Simulation summary

Calculations on barium magnesium phosphide (BaMg2P2) in No. 164 with PET-OMAD-S (machine-learned potential) yield a shear modulus (Hill average) of 37.14 GPa, a Young's modulus (Hill average) of 90.49 GPa, an elastic constant C11 of 98.70 GPa, an elastic constant C12 of 32.05 GPa, an elastic constant C13 of 29.88 GPa and an elastic constant C33 of 100.8 GPa.
Calculations on tungsten molybdenum carbide (WMoC) in No. 119 with SevenNet-l3i5 (machine-learned potential) yield a shear modulus (Hill average) of 77.08 GPa, a Young's modulus (Hill average) of 208.5 GPa, an elastic constant C11 of 496.8 GPa, an elastic constant C12 of 189.7 GPa, an elastic constant C13 of 170.9 GPa and an elastic constant C33 of 233.9 GPa.
When NaBr (Fm-3m) is measured, the shear modulus is 11.91 GPa (rock salt, 298 K, Hill average of single-crystal elastic constants, ultrasonic pulse), the Young's modulus is 29.26 GPa (NaCl structure, polycrystal, 298 K, Voigt-Reuss-Hill average of single-crystal constants, from single-crystal elastic constants), the C11 is 38.7 GPa (rock-salt, single crystal, 293 K), the C12 is 9.9 GPa, the C44 is 9.96 GPa (cubic, single crystal, 298 K) and the Poisson's ratio is 0.26. Calculations on rock-salt sodium bromide in No. 225 with PBEsol yield a shear modulus (Hill average) of 12.12 GPa, a Young's modulus (Hill average) of 30.60 GPa, an elastic constant C11 of 45.44 GPa, an elastic constant C12 of 9.45 GPa, an elastic constant C44 of 9.26 GPa and a Poisson's ratio (Hill average) of 0.262.
Calculations on hafnium tantalum carbide (HfTaC) in No. 156 with PET-MAD-S 1.6 (machine-learned potential) (remark: doubtful: the cell is unstable against strain in DFT) yield a shear modulus (Hill average) of 107.3 GPa, a Young's modulus (Hill average) of 271.2 GPa, an elastic constant C11 of 372.4 GPa, an elastic constant C12 of 89.92 GPa, an elastic constant C13 of 97.83 GPa and an elastic constant C33 of 405.1 GPa.
With PET-OMAD-S (machine-learned potential), we obtain for GaAl2NAs2 in No. 119 a shear modulus (Hill average) of 45.63 GPa, a Young's modulus (Hill average) of 117.3 GPa, an elastic constant C11 of 174.1 GPa, an elastic constant C12 of 46.81 GPa, an elastic constant C13 of 73.83 GPa and an elastic constant C33 of 99.97 GPa.
Calculations on antifluorite potassium selenide (at 2 gigapascals) with PBEsol yield a shear modulus (Hill average) of 8.63 GPa, a Young's modulus (Hill average) of 23.32 GPa, an elastic constant C11 of 38.66 GPa, an elastic constant C12 of 19.80 GPa and an elastic constant C44 of 8.14 GPa.
With PET-OMAD-S (machine-learned potential), we obtain for cadmium silver antimonide (CdAgSb) in No. 216 a shear modulus (Hill average) of 7.06 GPa, a Young's modulus (Hill average) of 20.47 GPa, an elastic constant C11 of 71.73 GPa, an elastic constant C12 of 65.44 GPa, an elastic constant C44 of 12.03 GPa and a Poisson's ratio (Hill average) of 0.450.
In experiments on GaSb (F-43m) at ambient pressure, the shear modulus is 34.2 GPa (isotropic average of measured elastic constants) and the C11 is 88.39 GPa (298 K, ultrasonic wave velocities). In experiments on GaSb (cubic, F-43m) at ambient pressure, the Young's modulus is 76 GPa (298 K) and the C12 is 40.33 GPa (single crystal, 298 K). In experiments on GaSb (zincblende, F-43m) at ambient pressure, the C44 is 43.3 GPa (single crystal) and the Poisson's ratio is 0.31. With PET-OMAD-S (machine-learned potential), we obtain for zinc-blende gallium antimonide (at 1 gigapascals) a shear modulus (Hill average) of 26.15 GPa, a Young's modulus (Hill average) of 67.32 GPa, an elastic constant C11 of 75.22 GPa, an elastic constant C12 of 41.48 GPa, an elastic constant C44 of 35.08 GPa and a Poisson's ratio (Hill average) of 0.287.
Calculations on zinc cadmium sulfide (Zn3CdS4) in No. 215 with PBEsol yield a shear modulus (Hill average) of 27.87 GPa, a Young's modulus (Hill average) of 74.27 GPa, a highest zone-centre vibration of the computed cell of 319.2 cm⁻¹, an energy of mixing from ZnS and CdS in the F-43m structure of 15.32 meV/atom, a Poisson's ratio (Hill average) of 0.333 and a longitudinal speed of sound in a polycrystal of 5.016 km/s.
In the lab, RbF (Fm-3m) shows a shear modulus of 12.84 GPa (NaCl structure, polycrystal, 298 K, Voigt-Reuss-Hill average of single-crystal constants, from single-crystal elastic constants), a Young's modulus of 33.35 GPa (NaCl structure, polycrystal, 298 K, Voigt-Reuss-Hill average of single-crystal constants, from single-crystal elastic constants), a C11 of 57 GPa (rock salt, single crystal), a C12 of 13.95 GPa (300 K) and a C44 of 9.6 GPa (rocksalt, low-temperature limit). With PBEsol, we obtain for rock-salt rubidium fluoride a shear modulus (Hill average) of 14.67 GPa, a Young's modulus (Hill average) of 37.78 GPa, an elastic constant C11 of 61.57 GPa, an elastic constant C12 of 13.66 GPa and an elastic constant C44 of 10.45 GPa.
Calculations on rosiaite-type strontium metaantimonate with PBEsol yield a shear modulus (Hill average) of 47.72 GPa, a Young's modulus (Hill average) of 123.2 GPa, an elastic constant C11 of 226.4 GPa, an elastic constant C12 of 106.8 GPa and an elastic constant C13 of 52.99 GPa.
Calculations on titanium niobium nitride (Ti3NbN4) in No. 123 with GFN1-xTB (tight binding) yield a shear modulus (Hill average) of 118.6 GPa, a Young's modulus (Hill average) of 307.3 GPa, an elastic constant C11 of 428.7 GPa, an elastic constant C12 of 187.1 GPa, an elastic constant C13 of 154.8 GPa and an elastic constant C33 of 404.5 GPa.
With PET-OMAD-S (machine-learned potential), we obtain for the Sc-Ni compound ScNi in No. 221 (at 12 gigapascals) a shear modulus (Hill average) of 54.88 GPa, a Young's modulus (Hill average) of 147.5 GPa, an elastic constant C11 of 208.6 GPa, an elastic constant C12 of 132.2 GPa, an elastic constant C44 of 69.94 GPa and a Poisson's ratio (Hill average) of 0.344.
With PET-OMAD-S (machine-learned potential), we obtain for In4Sb3As in P-43m a shear modulus (Hill average) of 20.68 GPa, a Young's modulus (Hill average) of 53.52 GPa, a highest zone-centre vibration of the computed cell of 193.2 cm⁻¹, an energy of mixing from InAs and InSb in the F-43m structure of 11.65 meV/atom, a Poisson's ratio (Hill average) of 0.294 and a Vickers hardness (empirical estimate) of 3.122 GPa.
Experimentally, NbIr (P4/mmm) has a Young's modulus of 268 GPa (L1_0). Calculations on L10 NbIr with PET-OMAD-S (machine-learned potential) yield a shear modulus (Hill average) of 92.66 GPa, a Young's modulus (Hill average) of 247.7 GPa, an elastic constant C11 of 395.6 GPa, an elastic constant C12 of 126.0 GPa, an elastic constant C13 of 212.3 GPa and an elastic constant C33 of 401.3 GPa.
With revTPSS, we obtain for rock-salt cesium hydride a shear modulus (Hill average) of 7.07 GPa, a Young's modulus (Hill average) of 18.21 GPa, an elastic constant C11 of 27.99 GPa, an elastic constant C12 of 7.53 GPa and an elastic constant C44 of 5.50 GPa.